[DFT-PBE] Rb5AuSb2 in R-3m: volume = 42.5 Å³/atom
[DFT (LDA)] Mn3Fe3Ga2 in Amm2, +3% biaxial strain in the (010) plane: magnetic moment = 1.10 μB/atom
[DFT-PBE] Ruddlesden-Popper Ba2PbO4 in I4/mmm: lowest optical phonon at the zone centre (negative if imaginary) = 59.58 cm⁻¹, mean electronic relative permittivity = 5.188, long-wavelength refractive index (mean over directions) = 2.278
[CHGNet 0.3.0 (machine-learned potential)] Hf3Al3C5 in P63/mmc: volume = 12.0 Å³/atom
[DFT-PBEsol] HfTiSi2 in P21/m, -2.4% axial strain in the [001] direction: density of states within about 0.2 eV of the Fermi level = 0.265 states/eV per atom, energy relative to the unstrained cell = 5.172 meV/atom, uniaxial stress, positive in tension = -4.444 GPa
[PET-OMat-S (machine-learned potential)] TiSn3S4Te4 in R3m: volume = 28.9 Å³/atom
[MS2] LaYRu4Sb4 in C2/m: density of states within about 0.2 eV of the Fermi level = 0.427 states/eV per atom
[TPSS] rhombohedral BaTiO3 (remark: doubtful: it includes the strain energy of another functional's geometry): energy relative to the Amm2 structure = -0.52 meV/atom
[GLLB-SC] TiSn4S10 in P-3m1: hole mass (harmonic mean over directions) = 1.532 m_e
[DFT-r2SCAN] h-BN in P63/mmc, +0.8% axial strain in the [1-100] direction: electron effective mass = 0.54 m_e
[PET-OMAD-S (machine-learned potential)] Sc4GaN5 in I4/mmm: volume = 10.9 Å³/atom
[r²SCAN+D4] rock-salt LuSe: density of states within about 0.2 eV of the Fermi level = 0.447 states/eV per atom, mean Fermi velocity = 9.154 10⁵ m/s
[DFT-PBEsol] Ga4AlP2As3 in R3m, ε_biax = -2.25% in the (0001) plane: energy relative to the unstrained cell = 12.86 meV/atom, mean in-plane stress, positive in tension = -4.149 GPa
[revPBE] NaCaNbBiO6 in F-43m: density of states within about 0.2 eV of the Fermi level = 0.171 states/eV per atom
[MACE-MPA-0 (machine-learned potential)] TaNbN2 in Ama2: volume = 10.9 Å³/atom
[HSE06@PBE] orthorhombic MgGeN2 in Pna21, ε_biax = +2% in the (100) plane: calculated band gap = 4.05 eV [measured: MgGeN2 (Pna21): band gap = 4.28 eV (film, optical transmittance)]
[Stillinger-Weber (force field)] HgZnSSe in R3m, -3.6% uniaxial strain along [0001]: lowest optical phonon at the zone centre (negative if imaginary) = 74.84 cm⁻¹
[r²SCAN+D3(BJ)] 1T-SnS2, ε_biax = -2.4% in the (0001) plane: calculated band gap = 1.79 eV [measured: SnS2 (P-3m1): band gap = 2.1 eV (n-type)]
[DFT-PBEsol] LiLaZn4Ge4 in P4mm: density of states within about 0.2 eV of the Fermi level = 0.193 states/eV per atom
[PET-OMAD-S (machine-learned potential)] SnSiGe2 in P3m1, P3m1-ordered, unlike-pair fraction 17%: energy relative to the P3m1 order with 33% unlike pairs = -1.392 meV/atom
[DFT-PBEsol] SnSi5C6 in P3m1: lattice constant a = 3.160 Å, lattice constant c = 15.58 Å, density = 4.083 g/cm³, mean distance to the nearest neighbour = 1.897 Å, shortest distance from Sn to its first shell of neighbours = 2.047 Å, longest distance from Sn to its first shell of neighbours = 2.191 Å
[MACE-MPA-0+D3(BJ) (machine-learned potential)] BiAl3O6 in Cm: formation energy = -2.54 eV/atom
[PBE+U] LiCoF4 in P21/c, alternating spin-up and spin-down (001) planes: largest spin moment on one atom = 3.184 μB [measured: LiCoF4 (P21/c): ordered moment = 3.62 μB (for Co, at 2 K, by neutron diffraction, on a powder)]
[DFT-PBE] YAlGa2N4 in Pm: mean distance from the Y site to its 4 nearest neighbours = 2.209 Å
[rev-vdW-DF2] Mo4SeTe7 in P3m1, ε_biax = +1.5% in the (0001) plane (remark: doubtful: the gap is so narrow that the bands may be inverted): hole mass (harmonic mean over directions) = 1.222 m_e
[DFT-PBE] WIrO4 in P-421m (remark: doubtful: it includes the strain energy of another functional's geometry): formation energy = -1.31 eV/atom
[DFT-r2SCAN] AgLiSO4 in P63 (remark: doubtful: it includes the strain energy of another functional's geometry): formation energy = -1.51 eV/atom
[PET-OMat-S (machine-learned potential)] NbHfO4 in Cmmm: lowest optical phonon at the zone centre (negative if imaginary) = 100.5 cm⁻¹
[HSE06@PBE] Al3BN4 in Cm: calculated smallest direct gap = 5.154 eV
[MACE-MPA-0 (machine-learned potential)] VNbC2 in P-6m2: bulk modulus = 316 GPa
[DFT-PBE] PbMgSSe in P-6m2, on the lattice of PbCdSSe: calculated smallest direct gap = 1.544 eV
[DFT (LDA)] MgZrTiO5 in Amm2, applied [100]–[010] shear of +4.5%: hole mass (harmonic mean over directions) = 2.981 m_e